| Crystal | Symmetry | Case | Method | Remark | Result | observed |
|---|---|---|---|---|---|---|
| monoclinic Bi3Mg4Na4Rh | C2/m, No. 12 | - | r2SCAN meta-GGA | - | E_form -0.35 eV per atom | - |
| orthorhombic indium(II) sulfide | Pnnm, No. 58 | - | r2SCAN meta-GGA | - | bulk modulus B0 27 GPa | - |
| tetragonal CsGaSb4W9 | P4/mmm, No. 123 | - | a learned potential, on a structure that the potential relaxed and DFT didn't | - | volume after relaxation with a machine-learning interatomic potential instead of DFT 21.75 Å³/atom; energy of formation ΔEf from a machine-learned interatomic potential at the geometry optimized with that potential rather than DFT 0.110 eV per atom; machine-learned force field energy above the hull of competing phases (MLFF-optimised geometry, not optimised by DFT) 233 meV atom⁻¹ | - |
| trigonal In18MoO36ReRu | P3, No. 143 | - | HSEsol | the magnetic order is undecided | highest magnetic moment on any atom 1.67 μ_B; magnetisation μ0M 0.05 T | - |
| tetragonal Al2CuRu | P4/mmm, No. 123 | - | r2SCAN meta-GGA | - | E_form -0.57 eV per atom | - |
| monoclinic AlRh2S4 | C2/m, No. 12 | - | r²SCAN+rVV10 | - | calculated E_gap 0.00 eV | - |
| tetragonal BiKMg | P4/nmm, No. 129 | - | r²SCAN+rVV10 | - | net magnetic moment μ 0.00 μB per atom | - |
| (110)-oriented orthorhombic Al2HfO5 surface | Cmcm, No. 63 | against: GaAs | band alignment (HSE06, as a correction to r²SCAN) | a learned potential puts a cut that couldn't be used 0.23 J/m² lower; the crystal distorts in a learned potential | barrier height for electron injection from GaAs (HSE06) 3.40 eV; HSE06 valence band offset (hole barrier) from GaAs 2.06 eV; HSE06 limiting barrier height from GaAs at the most stable surface 2.06 eV | - |
| tetragonal DySbTe | P4/nmm, No. 129 | face: (0 0 1) | r2SCAN meta-GGA | - | contribution of {001} to the surface area of the equilibrium crystal shape (ECS) 36 % | - |
| tetragonal AlGe2MgRb2 | P-4m2, No. 115 | - | r2SCAN meta-GGA | - | net magnetic moment μ 0.00 μB per atom | - |
| orthorhombic AsB3P2 | Cmc2_1, No. 36 | - | HSE06 hybrid DFT | - | calculated E_gap 1.80 eV | - |
| tetragonal BaFeO3 | I4/mmm, No. 139 | - | HSE06 hybrid DFT | the magnetic order is undecided | net magnetic moment μ 0.81 μB per atom | BaFeO3 (cubic perovskite, Pm-3m): saturation moment per atom = 0.7 μB (powder, in a saturating field, magnetisation) |
| orthorhombic BCuS2 | Pca2_1, No. 29 | - | r²SCAN+rVV10 | - | average volume per atom 14.0 Å³/atom | - |
| rhombohedral Li5N3Zn2 | R3m, No. 160 | - | r2SCAN meta-GGA | - | shear modulus 39 GPa; elastic modulus (E) 98 GPa | - |
| (010)-oriented monoclinic CsO6Ti3 surface | Cm, No. 8 | - | r2SCAN meta-GGA | - | surface energy per unit area 0.82 J/m^2 | - |
| trigonal C7Ta8Zr3 | P-3m1, No. 164 | - | DFT (PBEsol) | - | E_form -0.76 eV per atom | - |
| (10-11)-oriented trigonal ordered Ge0.5Si0.5 surface | P-3m1, No. 164 | - | r2SCAN meta-GGA | - | surface energy per unit area 1.25 J/m^2 | - |
| hexagonal As2Au2CaRb | P6_3/mmc, No. 194 | - | r2SCAN meta-GGA | - | bulk modulus B0 49 GPa | - |
| orthorhombic CuLaSrTe3 | Pnma, No. 62 | - | r2SCAN meta-GGA | - | E_form -1.48 eV per atom | - |
| triclinic Ag6CuF36Mn5 | P-1, No. 2 | - | r²SCAN+U | - | shear modulus 14 GPa; elastic modulus (E) 36 GPa | - |
| (01-1)-oriented triclinic Cl8GeH8S8Zn7 surface | P1, No. 1 | - | r2SCAN meta-GGA | may be polar | surface energy per unit area 0.27 J/m^2 | - |
| cubic BaKMoO6Sc | F-43m, No. 216 | - | HSEsol | - | E_form -2.77 eV per atom | - |
| rhombohedral C2N3Ti4V | R-3m, No. 166 | - | r2SCAN meta-GGA | - | average volume per atom 9.5 Å³/atom | - |
| monoclinic tungsten diphosphide | - | - | r²SCANh | - | E_form -0.39 eV per atom | - |
| ZrGeSi | Cmcm | (021) surface | the study of adsorption in HSE06 (starting from r²SCAN's structures) | - | energy of hydrogen adsorption with the Heyd–Scuseria–Ernzerhof (HSE06) functional -0.19 eV; energy of nitrogen adsorption with the Heyd–Scuseria–Ernzerhof (HSE06) functional -0.85 eV; E_ads(H) − E_ads(N) (HSE06) 0.65 eV | - |
| Ti2AuO | P63/mmc | - | r2SCAN meta-GGA | the magnetic order is undecided | highest magnetic moment on any atom 0.08 μ_B; magnetisation μ0M 0.05 T; absolute value of the spin polarization at EF 1 %; energy of the lowest non-ferromagnetic order relative to the ferromagnetic state 1 meV per magnetic atom | - |
| (110)-oriented monoclinic Pd5Sb3 surface | C2/c, No. 15 | - | r2SCAN meta-GGA | - | surface energy per unit area 0.67 J/m^2 | - |
| (0001)-oriented hexagonal AsC2Nb3 surface | P6_3/mmc, No. 194 | - | r2SCAN meta-GGA | on (0001), O next to Nb, H to As | r2SCAN E_act for H2O_ads dissociation 0.91 eV; DFT-r2SCAN transition-state energy for bond cleavage in H2O -0.53 eV | - |
| CsSc10Hf4S24 | P2/m | - | r²SCAN+rVV10 | - | density 3.42 g/cm³; energy relative to competing phases 48 meV atom⁻¹; cohesive energy 5.69 eV per atom; total density of states (TDOS) at EF 0.26 per eV per atom | - |
| SrBeI4 | P21/c | - | r²SCAN+rVV10 | - | E_form -1.29 eV per atom | - |
| monoclinic MnHPO3·H2O | Cc, No. 9 | - | r²SCAN+U+rVV10 | - | E_form -1.65 eV per atom | - |
| triclinic NaO24TcY11Zr3 | P1, No. 1 | - | HSE06 hybrid DFT | - | calculated smallest direct band-gap energy Eg,dir 2.38 eV | - |